Computed values

Rh$_{3}$AuZn$_{2}$ (P4/mmm) by PET-OMAD-S (machine-learned potential) -> average volume per atom 13.8 Å³/atom
Ba$_{2}$Al$_{4}$Si$_{3}$Sn (P$\bar{4}$m2) by HISS+SOC -> average volume per atom 23.0 Å³/atom
MgZnPb$_{2}$As$_{4}$ (I$\bar{4}$), +1.2% uniaxial strain along [100] by HSE06 -> average volume per atom 28.0 Å³/atom
Pb$_{2}$GeSiO$_{8}$ (C2/m) by PBEsol -> average volume per atom 11.2 Å³/atom
ordered Mg$_{0.5}$Hg$_{0.5}$O (R$\bar{3}$m), -1% uniaxial strain along [1-100] by HSE06 -> average volume per atom 13.4 Å³/atom
In$_{2}$Si$_{2}$TeS$_{5}$ (Cm) by HSE06+D3(BJ) -> average volume per atom 22.3 Å³/atom
Ta$_{2}$Se (P4/nmm) by vdW-DF3-opt1 -> average volume per atom 18.7 Å³/atom [observed: volume 18.67 Å³/atom (diffraction)]
Cs2Rb2Au2AsP (Pm) by r²SCAN -> average volume per atom 34.3 Å³/atom
Ca$_{2}$AgAuO$_{4}$ (C2/m) by HSE06 -> average volume per atom 13.8 Å³/atom
MoPtTe4 (P-3m1) by LDA -> average volume per atom 23.9 Å³/atom
ordered In$_{0.5}$Ga$_{0.5}$S (R3m), -0.5% uniaxial strain along [0001] by rVV10 -> average volume per atom 24.6 Å³/atom
YLuCo$_{4}$Ge$_{4}$ (Cmmm) by PBEsol -> average volume per atom 15.0 Å³/atom
Ga$_{7}$NAs$_{6}$ (R3) by GFN1-xTB (tight binding) -> average volume per atom 22.0 Å³/atom
LiPbAs (P4/nmm) by PBEsol -> average volume per atom 21.4 Å³/atom
InGaTe (P3m1), -2% uniaxial strain along [0001] by PBEsol -> average volume per atom 26.3 Å³/atom
Hf$_{2}$CrN$_{3}$ (Immm), -0.75% biaxial strain in the (001) plane by MACE-MPA-0 (machine-learned potential) -> average volume per atom 10.7 Å³/atom
AgSbSe (Pmn2$_{1}$) by LDA -> average volume per atom 23.9 Å³/atom
NaBaYWO$_{6}$ (F$\bar{4}$3m) by PBEsol -> average volume per atom 14.2 Å³/atom
CuAl3 (C2/c) by EAM (force field) -> average volume per atom 15.6 Å³/atom
In2Ga2Te5Se (Cm) by HSE06+D3(BJ) -> average volume per atom 29.3 Å³/atom
Ba2SrTiSn2O9 (P-3m1) by r²SCAN -> average volume per atom 13.4 Å³/atom
Na4AuCl3 (Pm-3m) by AM05 -> average volume per atom 24.8 Å³/atom
SmAg2In (I4/mmm) by PBEsol -> average volume per atom 21.6 Å³/atom [observed: SmAg2In (Fm-3m): volume 21.45 Å³/atom (diffraction)]
CdSnSTe (Pmm2) by r²SCAN -> average volume per atom 28.3 Å³/atom